Simulation summary

DFT-PBEsol predicts that RuFeIr3 (space group C2/m, monoclinic) has a polycrystalline P-wave velocity of 5.402 km s⁻¹, a vt (polycrystal) of 3.007 km s⁻¹ and a Debye temperature derived from elastic moduli of 420.5 K.
DFT (LDA) predicts that SrZn3 (space group Pmmn, orthorhombic) (remark: doubtful: it includes the strain energy of another functional's geometry) has a formation enthalpy of -0.19 eV/atom.
SCAN+rVV10 predicts that the neutral point defect Zr_{Ti} in a sheet of ordered Zr0.25Ti0.75Se2 (36-atom simulation cell, with respect to the elemental phases) (remark: doubtful: it includes the strain energy of another functional's geometry) has a formation energy E_f of -0.75 eV.
r²SCAN+D3(BJ) predicts that the (11-20) surface plane of AlBAs2 (space group R3m, rhombohedral) (film thickness 9.2 Å) has an IP of 5.22 eV.
r²SCAN+D3(BJ) gives the neutral point defect V_{Sn} in WSnS4 (space group P-3m1, trigonal) (48-atom simulation cell, with respect to the elemental phases) a formation energy E_f of 3.73 eV.
DFT-r2SCAN gives Ni18Al4GaSi (space group I4/mmm) a formation enthalpy of -0.41 eV/atom.
DFT-r2SCAN predicts that the point defect In_{Ge} in BaMnGa2Ge (space group P2/m, monoclinic) (1 out of 6) has an electronic DOS in a window of about ±0.4 eV centered on the Fermi energy of 0.366 states/eV per atom.
DFT-PBEsol gives Zn substituting for Co in Heusler FeCo2Ge (space group Fm-3m) (1 in 16) an electronic DOS in a window of about ±0.4 eV centered on the Fermi energy of 1.056 states/eV per atom, a net μ_spin per cell of 42.24 Bohr magnetons and a maximum atom-resolved spin moment of 2.764 Bohr magnetons.
BEEF-vdW gives a (001) film of Au5Ag6Ga (about 12 Å thick ({110} on the underlying tetragonal axes), with Cd for the outermost Ag) (remark: doubtful) a work function Φ of 4.47 eV.
DFT-r2SCAN gives the (1 0 1) surface plane of eta-manganese(II) nitride (space group I4/mmm, tetragonal) (film thickness 8.2 Å) (remark: not the ground state) a magnetic moment per atom of 2.08 μB/atom.
When SrS (Fm-3m) is measured, the bulk modulus is 58 GPa (powder). DFT-PBEsol predicts that NaCl-type strontium sulfide has a B0 of 53 GPa.
r²SCAN+SOC predicts that the (10-10) surface plane of Mg3Y2Cu (space group P63/mmc, hexagonal) (film thickness 10.2 Å) has a work function Φ of 3.35 eV.
DFT-HSE06 gives a film, in (001) orientation, of sodium monophosphide (thickness ≈ 10 Å, K substituted for the outermost Na) a calculated E_gap of 1.09 eV.
DFT-r2SCAN gives Y10Ga3As3 (space group P-62m, hexagonal) a formation enthalpy of -0.98 eV/atom.
PET-OMAD-S (machine-learned potential) predicts that ordered HfTe1.5Se2.5 (space group Pm, monoclinic) has an average volume per atom of 26.3 Å^3/atom.
r²SCAN+rVV10 gives Zr2Sn2S3Se5 (space group P3m1, trigonal) a unit-cell parameter a of 3.756 Å and a lattice parameter c of 24.32 Å.
DFT-r2SCAN gives the neutral point defect V_{O} (site 4 of 4) in Mg4SnSiO8 (space group P3m1, trigonal) (42-atom simulation cell, with respect to the elemental phases) a formation energy E_f of 3.50 eV.
DFT-PBEsol gives PbCdSn2Se2S2 (space group C2/m) a B0 of 59 GPa.
MACE-MPA-0 (machine-learned potential) gives Fe5CoPd2Ni2 (space group P4/mmm, tetragonal) a formation enthalpy of -0.01 eV/atom.
HSE12s gives the (100) surface of Ba2In3Bi2 (space group C2/m) (5.8 Å film) a calculated E_gap of 0.00 eV.
HISS gives the point defect Cu_{Au} in BaAu2Sn (space group P63/mmc, hexagonal) (with 6.25% copper) an electronic DOS in a window of about ±0.4 eV centered on the Fermi energy of 0.337 states/eV per atom.
MACE-MPA-0 (machine-learned potential) predicts that the (11-20) surface plane of MoNi2Si3 (space group R3m, rhombohedral) (film thickness 7.5 Å) has a surface energy per unit area of 1.68 J/m^2.
SOGGA predicts that Pd3Ag (space group P63/mmc, hexagonal) has a calculated E_gap of 0.00 eV.
DFT-PBEsol predicts that Hg2ZnSeTe2 (space group Cm) has a lowest Γ-point phonon frequency excluding acoustic modes (imaginary reported as negative) of 23.78 1/cm.